Simulation summary

Within HSE06, a neutral Al vacancy (next to 9 Al, 1 Rh and 1 Ru) in RuRhAl12 in Amm2 (28-atom cell) is found to have a DOS within ~0.4 eV of EF of 0.231 states/eV per atom.
The (010) face of FeBi₂SnO₆ in P2₁/c, #14 (9.0 Å film) was studied in HSE12s, where its ionization potential equals 6.23 eV.
Within WC, a (10-11) film of Ti2Ta (about 9 Å thick, with Zr for the outermost Ti) is found to have a WF of 4.34 eV.
A neutral Ga vacancy (V_Ga) (site 1 of 2) in HgGa₂S₂Se₂ in P1, #1 (35-atom cell, from the pure elements) was studied in r2SCAN, where its formation energy equals 4.57 eV.
rhombohedral LiNbO₃ in R3c, #161 was studied in r2SCAN, where its E_f equals -2.86 eV atom⁻¹. In experiments on LiNbO3 (R3c), the formation enthalpy is -1342 kJ/mol, or -2.782 eV/atom (rhombohedral, powder, 298 K, oxide melt solution calorimetry with thermochemical cycle).
Within HISS, a Sn-on-Zn substitution (Sn_Zn) in AuCu₃Zn₄ in P4/mmm, #123 (1 in 16) (remark: doubtful: it relaxed to a cell whose proportions differ from the given one's by over 8%) is found to have a DOS within ~0.4 eV of EF of 0.195 states/eV per atom.
The (100) surface of Zr2TiGa2 in P4/mbm (10.5 Å film) was studied in BEEF-vdW (remark: doubtful: it includes the strain energy of another functional's geometry), where its surface energy equals 2.06 J m⁻².
Within r2SCAN, Re substituting for Ni in L10 NiFe in P4/mmm (6.25% Re) (remark: doubtful) is found to have a lattice parameter along the a axis of 2.517 Å, a unit-cell parameter c of 3.559 Å, an average bond length at the dopant site (12 nearest neighbors) of 2.558 Å and a change in cell volume per atom of 0.998 %.
Within r2SCAN+D3(BJ), Bi₅SbTe₄S₅ in Cm, #8 is found to have a theoretical density of 6.788 g cm⁻³, an average distance from each atom to its closest neighbor of 2.821 Å, a lattice parameter along the a axis of 21.40 Å, a cell length b of 4.160 Å, a unit-cell parameter c of 10.25 Å and a lattice angle β of the conventional cell of 100.0 °.
Within HSE06, a neutral native As interstitial (Asᵢ) in InAl₅As₆ in C2, #5 (48-atom cell) is found to have a calculated max. energy gap near EF of 0.664 eV, a calculated occupied-unoccupied gap of 0.664 eV, a net μ_spin per cell of 1 μ_B and a maximum site-projected spin moment of 0.193 μ_B.
Within r2SCAN, the (001) face of MoSn₂O₆ in P4₂/mnm, #136 (4.9 Å film) is found to have a DOS within ~0.2 eV of EF of 0.259 states/eV per atom and a spin polarization ratio near the Fermi energy of 43.91 %.
Within r2SCAN+rVV10+SOC, the neutral N interstitial (Nᵢ) in Ir₂NiCu₂Al₃ in Cmm2, #35 (32-atom cell) is found to have a DOS within ~0.4 eV of EF of 0.470 states/eV per atom.
A neutral S vacancy (V_S) in Cd₂OS in P3m1, #156 (36-atom cell, from the pure elements) was studied in r2SCAN, where its formation energy equals 1.51 eV.
Within PET-OMat-S (machine-learned potential), FePd₆Zn₅ in C2/m, #12 is found to have a softest optical mode frequency at q = 0 (negative if unstable) of 52.95 cm^-1.
In₃TeSeS in P3m1, #156 was studied in r2SCAN+D3(BJ), where its calculated max. energy gap near EF equals 0.647 eV and its calculated occupied-unoccupied gap equals 0.647 eV.
Within MACE-MPA-0 (machine-learned potential), Ca₂Ti₂S₅O in Fmm2, #42 is found to have a highest Gamma-point phonon wavenumber of the calculated cell of 492.6 cm^-1.